DFT results

AlGd3O6 (Cmc2_1), interstitial Na (Na_i)
functional: r2SCAN meta-GGA
remark: may include the filling of a band
binding energy Eb of one inserted Na atom: -3.43 eV
insertion voltage for a single Na atom: -3.43 V

Ca2CuIn3 (P3m1)
functional: r2SCAN meta-GGA
atomic volume: 25 A^3/atom

Mg26LiSe27 (Fm-3m)
functional: B3LYP
magnetic moment per atom: 0.0 Bohr magnetons per atom

ScLiSeS (P3m1)
functional: the study of doping limits (r2SCAN+rVV10, against HSE06's band edges)
CBM energy minus n-type Fermi-level pinning energy: 0.032 eV
p-type dopability limit above the valence band edge: 0.28 eV

Ti3C2P(10-10) surface (P6_3/mmc)
functional: r2SCAN meta-GGA
electron work function: 4.5 eV

Sc2GeTe4 (C2/m)
functional: HSE06 hybrid DFT
computed smallest direct band-gap energy Eg,dir: 1.27 eV
computed electronic band gap Eg with SOC included: 0.64 eV
ρ_calc: 5.34 g/cm3
E_compound − E_competing phases: 45 meV atom⁻¹

BiSn4In (C2/m)
functional: r2SCAN meta-GGA
ρ_calc: 7.79 g/cm3
E_compound − E_competing phases: 219 meV atom⁻¹
cohesive energy: 2.76 eV per atom
D(EF): 0.48 per eV per atom

Al5Co6Ge (Cmmm)
functional: r2SCAN meta-GGA
formation energy E_f of the most favorable swap defect between two different elements: 0.03 eV

CdCu2SiS4 (Pmn2_1)
functional: r2SCAN meta-GGA
atomic volume: 19 A^3/atom
measured: volume = 19.24 Å³/atom (diffraction)

beta-LiVO5As
functional: r2SCAN+U
formation energy from the elements: -2.1 eV per atom

CaLiN (Pnma)
functional: HSE06 hybrid DFT
computed band-gap energy: 2.4 eV

chalcopyrite CuGaTe2 (I-42d), no spin
functional: r2SCAN+rVV10
atomic volume: 27 A^3/atom

Tl4V2O7 (P-3m1)
functional: HSE06 hybrid DFT
computed smallest direct band-gap energy Eg,dir: 3.47 eV
ρ_calc: 6.96 g/cm3
E_compound − E_competing phases: -5 meV atom⁻¹
measured: Tl4V2O7 (phase not stated): density = 8.21 g/cm³ (292 K)

Sn16In31VSe16 (P2)
functional: r2SCAN+rVV10
atomic volume: 32 A^3/atom

Bi3SbSe3 (P21/m)
functional: r2SCAN+rVV10
magnetic moment per atom: 0.0 Bohr magnetons per atom

Y2AsSe (P4/mmm)
functional: r2SCAN meta-GGA
ρ_calc: 5.69 g/cm3
E_compound − E_competing phases: 10 meV atom⁻¹
cohesive energy: 5.38 eV per atom
D(EF): 0.31 per eV per atom

Cu5Pt2Ge (Pbam)
functional: r2SCAN meta-GGA
atomic volume: 13 A^3/atom

IrIn36Te18Se17 (P3m1)
functional: r2SCAN+rVV10
ρ_calc: 5.83 g/cm3
E_compound − E_competing phases: 51 meV atom⁻¹
cohesive energy: 3.18 eV per atom
D(EF): 0.09 per eV per atom

GaAu2 (Cmc2_1)
functional: r2SCAN meta-GGA
atomic volume: 17 A^3/atom
measured: volume = 16.81 Å³/atom (diffraction)

Ga2GeO5 (Cmcm)
functional: the study of doping limits (r2SCAN, against HSE06's band edges)
CBM energy minus n-type Fermi-level pinning energy: 0.69 eV
p-type dopability limit above the valence band edge: 2.27 eV

CdGeP2 chalcopyrite, start: r²SCAN
functional: G0W0 from r2SCAN
minimum direct G0W0 band gap (r2SCAN starting point): 1.65 eV
Eg,dir − Eg (G0W0 on r2SCAN): 0.00 eV
measured: band gap = 1.72 eV

Zn4Rh2Pr(110) surface (P4_2/mnm)
functional: r2SCAN meta-GGA
remark: on (110), nearest to Rh
activation barrier Ea for dissociative adsorption of H2(g) calculated with the r2SCAN functional: 0.031 eV

Pt5AgAs (P4/mmm), (001) surface
functional: RPA, on RPBE's structures
ΔE_H* (RPA): -0.50 eV
adsorption energy of CO in the random phase approximation: -1.36 eV
RPA adsorption energy of H relative to that of CO: 0.86 eV

Co7Pt (Fm-3m), dilute Sn solute
functional: r2SCAN meta-GGA
solution energy of Sn: 0.40 eV
solution enthalpy ΔH_sol of Sn at the solid solubility limit: 1.15 eV
volume change per Sn solute atom: 7.7 Å³

Cu4Zr3Ge6 (I4/mmm), interstitial Be (Be_i)
functional: r2SCAN meta-GGA
binding energy Eb of one inserted Be atom: -0.36 eV
effective volume of one added beryllium atom: 6.6 Å³
change in total magnetization of the cell upon insertion of one Be atom: 0.00 μB

L21 AlFeCo2
functional: r2SCAN meta-GGA
magnetic moment per atom: 1.3 Bohr magnetons per atom
measured: saturation moment per atom = 1.323 μB (L2_1 Heusler, partly disordered, SQUID magnetometry)

CaZn2P2O8 (P-1)
functional: HSE06 hybrid DFT
computed smallest direct band-gap energy Eg,dir: 5.87 eV
ρ_calc: 3.56 g/cm3
E_compound − E_competing phases: -16 meV atom⁻¹

Y15RuO32 (Cm)
functional: r2SCAN meta-GGA
remark: the magnetic order is undecided
maximum local magnetic moment: 3.13 μB
magnetization: 0.09 T
energetic preference for ferromagnetism over the lowest-lying alternative ordering: 0.0 meV per magnetic atom

Ba2CuO2I (P21/m)
functional: HSE06 hybrid DFT
computed smallest direct band-gap energy Eg,dir: 3.92 eV
computed electronic band gap Eg with SOC included: 3.90 eV

Ga16MnBi7S32 (I4)
functional: r2SCAN meta-GGA
ρ_calc: 4.42 g/cm3
E_compound − E_competing phases: 25 meV atom⁻¹
cohesive energy: 3.56 eV per atom

NaFeAs2O7 (C2)
functional: r2SCAN+U
computed band-gap energy: 3.0 eV

Au2BaSb2 (P2_1/m)
functional: r2SCAN meta-GGA
magnetic moment per atom: 0.0 Bohr magnetons per atom